Simulation summary

PBEsol gives Cs₂CoSiO₄ [#36] (magnetic moments reversed on every other (001) plane) an atomic volume of 18.0 Å3/atom. In experiments on Cs2CoSiO4 (Cmc21), the volume is 18.46 Å³/atom (diffraction).
PET-OMat-S (machine-learned potential) predicts that Fe₄Co₂PtNi [#12] (biaxially strained by -2% in the (001) plane) has an energy relative to the unstrained structure of 10.84 meV atom⁻¹ and an avg. in-plane stress (+ = tension) of -7.597 GPa.